| Formula | Space group | System | Method | Remark | Result | experiment |
|---|---|---|---|---|---|---|
| gamma-nitrogen (N) | - | - | rev-vdW-DF2 | doubtful: two programs disagree under rev-vdW-DF2 | calculated band gap E$_g$ 6.83 eV | N2 (Pa-3): optical gap 8.5 eV (film, 6 K, VUV absorption) |
| tetragonal WRu$_3$AlGa | I4/mmm | - | r2SCAN | - | incompressibility 244 GPa | - |
| orthorhombic Lu$_2$Rh$_2$Sb | Immm | - | optB88-vdW | - | formation energy per atom -0.87 eV/atom | - |
| tetragonal SnGe$_2$SiS$_8$ | P$\bar{4}$ | - | r2SCAN | doubtful | hole eff. mass (directional harmonic avg.) 1.516 mₑ | - |
| monoclinic ScInAl$_2$N$_4$ | P2/m | - | TM | - | formation energy per atom -1.04 eV/atom | - |
| tetragonal SrLiO$_2$ | P4/mmm | - | r2SCAN-L | - | formation energy per atom -2.04 eV/atom | - |
| hexagonal NaCaP | P$\bar{6}$2m | - | r2SCAN | - | calculated band gap E$_g$ 1.75 eV | - |
| monoclinic BaSrAu$_4$Ag$_2$Zn$_4$ | C2/m | at 6 gigapascals | r2SCAN | without LO-TO splitting | highest Γ-point phonon frequency 198 cm^-1 | - |
| orthorhombic CdZn$_2$OTe$_2$ | Imm2 | - | r2SCAN | - | calculated band gap E$_g$ 0.16 eV | - |
| tetragonal Bi$_2$O$_2$Se | I4/mmm | +3% biaxial strain parallel to (110) | B1WC | - | calculated smallest valence-to-conduction band gap at the same k-point 2.036 eV; elastic strain energy 16.36 meV/atom; ⟨σ$_∥$⟩ (tension positive) 4.809 GPa | - |
| triclinic ZnScGaS$_3$Te | P1 | - | MACE-MPA-0+D3(BJ) (machine-learned potential) | - | formation energy per atom -0.95 eV/atom | - |
| Au2MgSiS4 | Pmn21 | - | r2SCAN | - | lowest optical phonon frequency at Γ (imaginary shown as negative) 25.16 cm^-1; average high-frequency dielectric constant 6.065; direction-averaged n(0) 2.463 | - |
| tetragonal TiRu$_4$Al$_3$ | P4/mmm | - | PBEsol | - | incompressibility 225 GPa | - |
| LaLuCu2O2Se2 | P4mm | -2% biaxial strain in the (100) plane | r2SCAN+D4 | - | elastic strain energy 7.588 meV/atom; ⟨σ$_∥$⟩ (tension positive) -3.727 GPa | - |
| monoclinic Fr$_4$AgAu$_3$S$_4$ | C2/m | - | PBEsol | - | calculated band gap E$_g$ 1.53 eV | - |
| hexagonal ScAl$_3$O$_6$ | P$\bar{6}$m2 | using the ScGa$_3$O$_6$ cell parameters | HSE06 | - | calculated smallest valence-to-conduction band gap at the same k-point 4.705 eV | - |
| rhombohedral GdOF | - | - | PBEsol | - | largest local magnetic moment (spin contribution) 6.864 Bohr magnetons | - |
| orthorhombic SrCaZnTe$_3$ | Cmcm | - | r2SCAN+D3(BJ) | - | static relative permittivity 13.0 | - |
| LaCo2Al2B | P4/mmm | - | HSE06 | - | net spin moment 0.26 μB/atom | - |
| Cd3PbSe4 | Pm-3m | - | HSEsol | - | volume 23.7 Å³/atom | - |
| Ag2AlBS4 | I-4 | - | PBEsol | - | elastic stiffness c13 75.41 GPa; elastic stiffness c33 106.8 GPa; elastic stiffness c44 23.16 GPa; ν$_{VRH}$ 0.375; speed of sound (longitudinal, polycrystalline) 5.236 km/s; aggregate shear-wave velocity V$_S$ 2.339 km/s | - |
| tetragonal Zr$_2$InMg | P4/mmm | - | LDA | - | calculated band gap E$_g$ 0.00 eV | - |
| cubic TiIr$_3$ | Pm$\bar{3}$m | using the TiNi$_3$ cell parameters | optB88-vdW | without LO-TO splitting | highest Γ-point phonon frequency 352 cm^-1 | - |
| LaMgNi2Ga2 | P-3m1 | at 9 GPa | BLYP | - | calculated band gap E$_g$ 0.00 eV | - |